Formula & Symmetry & Functional & Remark & Result & lab value \\
\hline
TbVO4 & I41/amd & B3LYP & - & V/N 13.8 Å3/atom & volume = 13.44 Å³/atom (diffraction) \\
tetragonal bismuth oxyiodide & P4/nmm & revPBE+D3 & the highest of several in any direction & long-wavelength LO phonon frequency ωLO 479 cm^-1 & - \\
hcp dysprosium & P63/mmc & PBE & - & V/N 31.9 Å3/atom & volume = 31.52 Å³/atom (diffraction) \\
iridium disulfide & Pnma & r2SCAN & - & computed energy band gap 0.63 eV & optical gap = 0.9 eV (orthorhombic, polycrystal, p-type) \\
OsO2 & P42/mnm & vdW-DF3-opt2 & - & spin magnetic moment μS on the osmium atom 0.00 μ_B & - \\
elpasolite cesium sodium bismuth chloride & - & rVV10 & - & heat of formation -1.82 eV atom⁻¹ & - \\
hexagonal Sc3In & - & r²SCANh & - & unit-cell edge length a 6.394 Å; c-axis lattice parameter 5.222 Å & a = 6.421 Å (Ni3Sn type) \\
B2 TiCo & Pm-3m & BLYP & - & net spin moment 0.45 μ_B/atom & - \\
zirconium germanate & I41/a & BLYP & - & heat of formation -2.56 eV atom⁻¹ & - \\
titanium tin carbide MAX phase & P63/mmc & vdW-DF2 & - & isotropic modulus of rigidity 74.1 GPa; Young's modulus of a randomly oriented polycrystal 182 GPa; polycrystalline Poisson's ratio ν 0.229; elastic constant C11 217 GPa; elastic constant C12 72.1 GPa; elastic constant C13 53.3 GPa & shear modulus = 83.9 GPa, Young's modulus = 207.4 GPa, Poisson's ratio = 0.24 \\
yttrium hexaboride & Pm-3m & vdW-DF-cx & - & heat of formation -0.41 eV atom⁻¹ & - \\
ErVO4 & I41/amd & r²SCAN+D3 & - & heat of formation -3.33 eV atom⁻¹ & - \\
cobalt diphosphide & P21/c & rVV10 & - & V/N 13.6 Å3/atom & - \\
Mn-Ga compound MnGa4 & Im-3m & SCAN & - & heat of formation -0.13 eV atom⁻¹ & - \\
Heusler Rh2CuSn & Fm-3m & BEEF-vdW, with its ensemble's spread & - & heat of formation -0.35 eV atom⁻¹ & - \\
HgIn2Se4 & I-4 & vdW-DF2 & - & heat of formation -0.40 eV atom⁻¹ & - \\
zircon-type lutetium orthovanadate & - & PBEsol & - & V/N 12.6 Å3/atom & volume = 12.80 Å³/atom (298 K, diffraction) \\
MnV2O4 (manganese vanadium oxide) & Fd-3m & AM05 & - & V/N 10.4 Å3/atom & volume = 11.04 Å³/atom (diffraction) \\
LuNi & Pnma & r2SCAN & - & unit-cell edge length a 6.961 Å; lattice parameter b 4.006 Å & - \\
hcp terbium & P63/mmc & PBEsol & - & unit-cell edge length a 3.551 Å; c-axis lattice parameter 5.580 Å & a = 3.606, c = 5.697 Å (α, close-packed hexagonal, 297 K) \\
YLF & I41/a & PET-OMat, harmonic, on a structure that the potential relaxed and DFT didn't & without LO-TO splitting & maximum zone-center phonon frequency (no LO-TO splitting) 442 cm^-1 & highest zone-centre phonon = 447 cm⁻¹ (Raman) \\
cubic barium zirconate & Pm-3m & r2SCAN & - & B0 163 GPa & - \\
chalcopyrite zinc silicon arsenide & - & PBE0 & - & computed minimum direct energy gap 2.42 eV & smallest direct gap = 2.13 eV (chalcopyrite, 300 K, A transition, pseudodirect material) \\
AsSeI & P21/c & BEEF-vdW & it relaxed far from the starting structure & computed energy band gap 1.66 eV & - \\
zircon-type thulium phosphate & - & PBE & - & elastic constant C33 365 GPa; elastic constant C44 77.2 GPa; elastic constant C66 22.4 GPa & C44 = 67 GPa (zircon, earlier measurement), C66 = 16 GPa (zircon, earlier measurement) \\
akimotoite (magnesium metasilicate) & R-3 & B3LYP & - & elastic constant C33 363 GPa; elastic constant C44 96.3 GPa; elastic constant C66 152 GPa & C33 = 382 GPa (ilmenite structure, 298 K), C44 = 106 GPa (ilmenite, single crystal), C66 = 152 GPa (ilmenite, single crystal) \\
NaCrSi2O6 & C2/c & HSE06 & - & V/N 10.5 Å3/atom & volume = 10.47 Å³/atom (diffraction) \\
CsCuS6 (cesium copper sulfide) & P-1 & HSEsol & - & V/N 25.3 Å3/atom & volume = 25.24 Å³/atom (diffraction) \\
(NH4)6Sb4(SO4)3F12 & P3 & revPBE+D3 & of the electrons alone, at long wavelengths & refractive index n 1.61; birefringence Δn 0.0186 & - \\
alpha-lithium zinc phosphate & - & PBE+D3 & - & V/N 12.0 Å3/atom & volume = 11.97 Å³/atom (diffraction) \\
Rb4Ge(P2Se6)2 & Pca21 & r2SCAN & - & cohesive energy per atom 3.08 eV atom⁻¹ & - \\
cubic thallium cadmium sulfate & - & revPBE & - & V/N 16.5 Å3/atom & volume = 14.69 Å³/atom (diffraction) \\